First-principles data

With r²SCAN, we obtain for As1 K1 Sn1 (space group P63mc, #186) a cell length a of 4.141 Å and a lattice parameter c of 12.80 Å. When it is measured, a = 4.1, c = 12.824 Å (298 K, powder XRD).